Computed values

Within MS-B86bl, Hf2InN (R3m) is found to have a cell volume per atom of 17 Å^3/atom. Within WC, CuNiSb2 (P-3m1) is found to have a cell volume per atom of 18 Å^3/atom. Experiment gives CuNiSb2 (P-3m1) a volume of 18.26 Å³/atom (diffraction). Mg2Cu3Ge (R-3m) was studied in hybrid DFT (HSE06) (remark: doubtful: it includes the strain energy of another functional's geometry), where its ΔHf equals -0.2 eV atom⁻¹. Within HLE17, F6SrTh (Fm-3m) is found to have a calculated minimum direct band gap of 6.256 eV. Ge2HfTi2V (P-4m2) was studied in hybrid DFT (HSE06), where its ΔHf equals -0.5 eV atom⁻¹. IrMo2Si3 (P4/mmm) (+3% biaxial strain in the (110) plane) was studied in vdW-DF-cx, where its cell volume per atom equals 14 Å^3/atom. Within DFT (LDA), Al5TaTi2 (I4/mmm) is found to have a ΔHf of -0.4 eV atom⁻¹. Cl2Sr (P-3m1) was studied in r2SCAN+D3(BJ) (remark: doubtful: two programs disagree under rev-vdW-DF2), where its cell length c equals 5.608 Å. Within HSE12, Al2Ru3Si (P4/mmm) is found to have a cell volume per atom of 13 Å^3/atom. Within DFT (PBEsol), KO3Ta (Cmmm) is found to have a cell volume per atom of 13 Å^3/atom. In the lab, KO3Ta (Pm-3m) shows a volume of 12.69 Å³/atom (298 K, diffraction). BaCa2O4Zn (Cmmm) was studied in HLE17, where its electron band mass equals 0.77 mₑ. Within DFT (LDA), AgLaNaY (P4mm) is found to have a cell volume per atom of 27 Å^3/atom. Within DFT (r2SCAN), Ba2PtSe (P4/mmm) is found to have a lowest zone-center optical phonon frequency (negative if imaginary) of 42.75 cm^-1, an orientation-averaged phonon thermal conductivity at 300 K of 3.691 W m-1 K-1, an in-plane (⊥ c) lattice thermal conductivity at 300 K of 3.919 W m-1 K-1, a lattice thermal conductivity parallel to c (300 K) of 3.234 W m-1 K-1 and a Tr(κL)/3 at 300 K with zero isotopic mass variance of 3.739 W m-1 K-1. SnZnS2 (R-3m) was studied in rSCAN, where its density of states N(E) averaged over approximately EF ± 0.2 eV equals 0.059 states/eV per atom. CuSr (R-3m) (-1% uniaxial strain along [0001]) was studied in DFT (PBEsol), where its cell volume per atom equals 30 Å^3/atom. Within AM05, AsLi2Rb (Fm-3m) is found to have a cell volume per atom of 21 Å^3/atom. Within hybrid DFT (HSE06), Ge4Hf3Nb2Ta2Zr (C2) is found to have a cell volume per atom of 18 Å^3/atom. Within PET-OMat-S+D3(BJ) (machine-learned potential), ordered Cd0.25Zn0.75O (P-4m2) is found to have a Hill-averaged shear modulus GH of 29.77 GPa, a polycrystalline Young's modulus (Hill) of 82.69 GPa, a C11 of 181.4 GPa, a C12 of 73.67 GPa, a C13 of 115.0 GPa and a C33 of 147.1 GPa. Within hybrid DFT (HSE06), GaMoTi2 (P4/mmm) is found to have a ΔHf of -0.4 eV atom⁻¹. Cd2Pb2SSe3 (Pm) (+2.4% shear strain between [001] and [010]) was studied in DFT (PBEsol), where its calculated band gap equals 0.3 eV. Within DFT (PBEsol), ordered Cd0.5Hg0.5S (I-42d) (+1% biaxial strain in the (100) plane) is found to have a lowest zone-center optical phonon frequency (negative if imaginary) of 31.58 cm^-1. Within DFT (PBEsol), AgCuGeHgSe4 (I-4) is found to have a C44 of 26.75 GPa, a νH of 0.362, a vL (polycrystal) of 3.629 km s⁻¹, a transverse acoustic velocity vT in polycrystalline form of 1.686 km s⁻¹ and a Debye temperature from elastic constants of 195.4 K. Within PET-OMat-S+D3(BJ) (machine-learned potential), CdLi2Se4Si (I-4) is found to have a C44 of 21.81 GPa, a νH of 0.328, a vL (polycrystal) of 3.762 km s⁻¹, a transverse acoustic velocity vT in polycrystalline form of 1.905 km s⁻¹ and a Debye temperature from elastic constants of 221.9 K. Within r2SCAN+D3(BJ)-ATM, ordered CdSe0.25Te0.75 (I-42m) is found to have a cell volume per atom of 33 Å^3/atom. TiNb (Fd-3m) was studied in HSE12s, where its density of states N(E) averaged over approximately EF ± 0.2 eV equals 1.579 states/eV per atom and its average electron speed at the Fermi level equals 3.363 10⁵ m/s. FrLuS2 (P6_3/mmc) was studied in SCAN+rVV10, where its ΔHf equals -2.1 eV atom⁻¹. Within HISS+SOC, NbCu2 (P6/mmm) is found to have a lowest zone-center optical phonon frequency (negative if imaginary) of 107.3 cm^-1. Ca2FeCo3Si2P2 (C2) (+2.4% biaxial strain in the (001) plane, other dimensions held) was studied in hybrid DFT (HSE06), where its calculated band gap equals 0.0 eV. Mg2CdZnSe3S (Cm) was studied in vdW-DF-C09, where its electron band mass equals 0.15 mₑ. Within hybrid DFT (HSE06), ZrNi2Sn (P63/mmc) (on the lattice of ZrNi2Al) is found to have a density of states N(E) averaged over approximately EF ± 0.2 eV of 0.544 states/eV per atom. Au2HgS2Se2Si (C2) was studied in DFT (r2SCAN), where its lowest zone-center optical phonon frequency (negative if imaginary) equals 37.03 cm^-1, its mean high-frequency relative permittivity equals 7.034 and its isotropically averaged refractive index n(λ → ∞) equals 2.652. GeIO2Sb (I4mm) was studied in DFT (PBEsol), where its cell volume per atom equals 19 Å^3/atom.